Simulation summary

| crystal | symmetry | method | V/N [Å^3/atom] | experiment |
|---|---|---|---|---|
| zinc blende gallium arsenide | F-43m | PBE | 23.7 | volume = 22.59 Å³/atom (diffraction) |